Calculated properties

We ran LDA on potassium vanadium trioxide in Pbcm, orthorhombic and found that its calculated band gap is 3.03 eV. Measurements on it find a band gap of 3.1 eV (powder, 295 K, diffuse reflectance).
When caustic potash in P2_1/c, monoclinic is calculated with rev-vdW-DF2, the formation energy from the elements is -1.42 eV per atom. In experiments on KOH (P21/m), the formation enthalpy is -424.8 kJ/mol (298 K).
We ran GGA-PBEsol on CeRhIn5 in P4/mmm and found that its single-crystal elastic constant C33 is 138 GPa, its single-crystal elastic constant C44 is 48.5 GPa and its single-crystal elastic constant C66 is 41.7 GPa. In experiments on CeRhIn5 (P4/mmm), the C33 is 141.4 GPa (tetragonal HoCoGa5 type, single crystal, 300 K, resonant ultrasound spectroscopy), the C44 is 43.4 GPa (tetragonal HoCoGa5 type, single crystal, 300 K, resonant ultrasound spectroscopy) and the C66 is 41.8 GPa (tetragonal HoCoGa5 type, single crystal, 300 K, resonant ultrasound spectroscopy).
When orthorhombic barium dibromide in Pnma, orthorhombic is calculated with MS2, the formation energy from the elements is -2.38 eV per atom. In experiments on BaBr2 (Pnma), the formation enthalpy is -180.4 kcal/mol (298 K).
When rutile-type iron difluoride is calculated with BEEF-vdW, the aggregate shear modulus is 31.6 GPa, the polycrystalline elastic modulus E is 84.7 GPa, the polycrystalline Poisson's ratio ν is 0.339, the single-crystal elastic constant C11 is 108 GPa, the single-crystal elastic constant C12 is 78.0 GPa and the single-crystal elastic constant C13 is 70.5 GPa. Experiment gives it a C11 of 121.1 GPa (298 K), a C12 of 92.75 GPa (298 K) and a C13 of 88.81 GPa (298 K).
When Cd4As2I3 in Pa-3, cubic is calculated with BEEF-vdW, the length of lattice vector a is 13.425 Å. In the lab, Cd4As2I3 (Pa-3) shows a = 12.993 Å (single crystal, X-ray diffraction).
We ran revPBE on dipotassium peroxide in Cmce, orthorhombic and found that its formation energy from the elements is -0.93 eV per atom. Experimentally, it has a formation enthalpy of -495.8 kJ/mol (298 K).
We ran optB88-vdW on rock salt ytterbium(II) selenide and found that its mean atomic volume is 24.8 Å3/atom. In experiments on it, the volume is 26.09 Å³/atom (diffraction).